According to AM05, CaH2 (calcium hydride) (No. 225) (at 1.5 GPa) has a mean atomic volume of 13 Å³ per atom. When CaH2 (Pnma) at ambient pressure is measured, the volume is 12.23 Å³/atom (293 K, diffraction).
According to DFT (PBEsol), Ti5NbC3N3 (No. 8) has a N(E) within ~0.4 eV of EF of 0.325 states/eV per atom.
According to GW (G0W0 from PBE), ZrO2 (zirconium oxide) (No. 137) has a calculated band gap of 5.5 eV. Experimentally, it has a band gap of 5.8 eV (tetragonal).
According to DFT (PBEsol), GaAlAsP (No. 25) (at 4.5 GPa) has a calculated Eg^dir of 1.312 eV.